DFT results

At the HSE06 hybrid DFT level, HfReSn2S8 (C2/m) shows a lowest q = 0 optical phonon frequency ν_opt (minus sign if imaginary) of -64.06 cm⁻¹.
At the r2SCAN meta-GGA level, K3Na3H4F2 (Cm) shows a directional harmonic mean hole mass ⟨1/mh*⟩⁻¹ of 5.628 m₀, a highest Γ-point phonon frequency of the simulation cell of 913.3 cm⁻¹ and a ΔE_mix vs. P-3m1 K3H2F and P-3m1 Na3H2F of 51.20 meV/atom.
At the HSE06 hybrid DFT level, Cd3ZnSTe3 (R3m) shows a calculated VBM–CBM gap of 1.15 eV.
At the HSE06 hybrid DFT level, monoclinic HgPb5Te6 (C2/m) (remark: doubtful: the gap is so narrow that the bands may be crossed or inverted) shows a calculated smallest direct gap of 1.021 eV.
According to HSE06 hybrid DFT, Ta2Se3 (P21/m) has a calculated VBM–CBM gap of 0.00 eV.
At the B3LYP level, trigonal Ba3S2Se (P-3m1) shows a calculated smallest direct gap of 3.612 eV.
According to r2SCAN meta-GGA, monoclinic SbNO (Cc) ((001) biaxial strain, ε = +1%) (remark: without LO-TO splitting) has a maximum zone-center phonon frequency (no LO-TO splitting) of 887 cm⁻¹.
At the MS-PBEl level, orthorhombic NiIrGeSi (Pmn21) shows a density of electronic states g(E) within roughly 0.2 eV on either side of the Fermi level of 0.168 states/eV per atom.
At the DFT (PBEsol) level, orthorhombic Pt2MoZr3Si3 (Amm2) shows a V/N of 16.2 A^3/atom.
At the r2SCAN meta-GGA level, rhombohedral AlB4N3P2 (R3m) ((0001) biaxial strain, ε = -1%) shows a lowest q = 0 optical phonon frequency ν_opt (minus sign if imaginary) of 162.5 cm⁻¹.
According to PBEsol on HSE06 bands + SOC, trigonal ordered Ga0.5Al0.5Se0.5S0.5 (P3m1) ((0001) biaxial strain, ε = -3%) has an orientation-averaged electron mobility at 300 K of 61.22 cm²/(V s), a directionally averaged electron mobility in the plane of the applied strain at T = 300 K of 57.06 cm²/(V s), an electron drift mobility at 300 K, perpendicular to the strain plane of 69.53 cm²/(V s), a 300 K hole mobility μp, avg. over crystal directions of 90.80 cm²/(V s), an in-plane averaged hole mobility μh (strained plane, T = 300 K) of 135.7 cm²/(V s) and a hole mobility perpendicular to the strained plane at 300 K of 1.083 cm²/(V s).
At the r2SCAN meta-GGA level, tetragonal GaCd2LiTe4 (I-42m) (under 1.5 GPa pressure) (remark: without LO-TO splitting) shows a maximum zone-center phonon frequency (no LO-TO splitting) of 328 cm⁻¹.
According to DFT (PBEsol), C15 Co2Zr (+0.8% uniaxial deformation along [001]) has a V/N of 13.2 A^3/atom. In experiments on unstrained Co2Zr (Fd-3m), the volume is 13.89 Å³/atom (diffraction).
At the revTPSS level, cubic Ti3Ge (Pm-3n) shows a density of electronic states g(E) within roughly 0.2 eV on either side of the Fermi level of 1.483 states/eV per atom.
At the HSE06 hybrid DFT level, cubic SnHf3O8 (P-43m) shows a calculated smallest direct gap of 5.921 eV.
According to r2SCAN meta-GGA, Ta2Nb2AsN3 (Pmm2) has a lowest q = 0 optical phonon frequency ν_opt (minus sign if imaginary) of 83.60 cm⁻¹.
According to r2SCAN meta-GGA, trigonal Ta2SrBa3S9 (P-3m1) has a V/N of 27.3 A^3/atom.
At the r2SCAN meta-GGA level, tetragonal Au2SrBa4O8 (I4/mmm) shows an ε∞ (isotropic average) of 4.455 and a static refractive index n(0) averaged over directions of 2.111.
At the r2SCAN meta-GGA level, monoclinic GaInS2Se (Cm) shows a V/N of 25.2 A^3/atom.
At the PBEsol on HSE06 bands + SOC level, InGaN2 (R3m) (+2% biaxial strain in the (0001) plane) shows an orientation-averaged electron mobility at 300 K of 3171 cm²/(V s), a directionally averaged electron mobility in the plane of the applied strain at T = 300 K of 3192 cm²/(V s), an electron drift mobility at 300 K, perpendicular to the strain plane of 3130 cm²/(V s), a 300 K hole mobility μp, avg. over crystal directions of 75.92 cm²/(V s), an in-plane averaged hole mobility μh (strained plane, T = 300 K) of 96.12 cm²/(V s) and a hole mobility perpendicular to the strained plane at 300 K of 35.53 cm²/(V s).
At the r2SCAN meta-GGA level, hexagonal Lu2CN2O2 (P63/mmc) shows a volumetric mass density of 7.649 g/cc, an average nearest-neighbor distance of 1.765 Å, a cell parameter a of 3.613 Å, a unit-cell parameter c of 16.20 Å and an average distance from the Lu site to its 7 nearest neighbors of 2.329 Å.
At the DFT (PBEsol) level, tetragonal Al2NiCo (P4/mmm) (in the unit cell of CoNiZn2) shows a total magnetic moment per atom of 0.14 μ_B/atom.
According to DFT (PBEsol), hexagonal ordered Sc1.5Ga0.5YN3 (P-6m2) has a V/N of 14.2 A^3/atom.
At the r2SCAN meta-GGA level, orthorhombic Sn3CoHf2 (Cmmm) shows a density of electronic states g(E) within roughly 0.2 eV on either side of the Fermi level of 0.790 states/eV per atom.
At the GW (G₀W₀@r2SCAN) level, monoclinic ordered RbAl0.5Ga0.5Si0.5Ge0.5 (Cm) shows a calculated VBM–CBM gap of 0.37 eV.
At the r2SCAN meta-GGA level, Lu (P63/mmc) (+3% biaxial strain in the (11-20) plane) (remark: without LO-TO splitting) shows a maximum zone-center phonon frequency (no LO-TO splitting) of 114 cm⁻¹.
According to PET-OMAD-S (machine-learned potential), W2Al2S5O3 (P1) has a shear modulus (VRH average) of 56.21 GPa, an aggregate Young's modulus Y (VRH) of 146.3 GPa, a highest Γ-point phonon frequency of the simulation cell of 808.9 cm⁻¹, a ΔE_mix vs. P21/c WAlO4 and P21/c WAlS4 of 74.97 meV/atom, a Hill-averaged Poisson ratio of 0.301 and a vL (polycrystal) of 5.920 km/s.
At the PET-OMat-S (machine-learned potential) level, rhombohedral CaLi4N2 (R-3m) shows a lowest q = 0 optical phonon frequency ν_opt (minus sign if imaginary) of -114.6 cm⁻¹.
At the DFT (PBEsol) level, tetragonal ordered NiGa0.25Al0.75 (P4/mmm) shows a lowest q = 0 optical phonon frequency ν_opt (minus sign if imaginary) of 109.4 cm⁻¹, a phonon resistivity ρph perpendicular to c at T = 300 K of 6.718 μΩ-cm, a ρph(300 K) along c of 7.630 μΩ-cm, an EPC constant λ of 0.309 and an electronic MFP λe (T = 300 K) of 14.45 nm.
At the HSE06 hybrid DFT level, orthorhombic Ba4SeSH4 (Cmmm) shows a highest Γ-point phonon frequency of the simulation cell of 912.0 cm⁻¹ and a ΔE_mix vs. I4/mmm Ba2SeH2 and I4/mmm Ba2SH2 of 3.621 meV/atom.
At the r2SCAN meta-GGA level, LiAg2SbS4 (I-4) shows a lowest q = 0 optical phonon frequency ν_opt (minus sign if imaginary) of 28.03 cm⁻¹.
At the DFT (PBEsol) level, rhombohedral CoLuH6 (R-3m) shows a static relative permittivity of 44.7.